Cd2GeO4 (Pnma): theory against experiment

### Density
| source | value | notes |
|---|---|---|
| r2SCAN+rVV10 | 5.44 g/cm³ | calculated |
| expt. | 6.4 g/cm³ | olivine, direct density measurement |

### Band gap
| source | value | notes |
|---|---|---|
| G0W0@r2SCAN | 3.62 eV | calculated |
| HSE06 hybrid DFT | 3.06 eV | calculated |
| r2SCAN meta-GGA | 1.97 eV | calculated |
| r2SCAN+rVV10 | 1.89 eV | calculated |
| expt. | 3.15 eV | powder, photoelectrolysis spectra |

### Volume
| source | value | notes |
|---|---|---|
| r2SCAN+rVV10 | 15.76 Å³/atom | calculated |
| expt. | 13.54 Å³/atom | diffraction |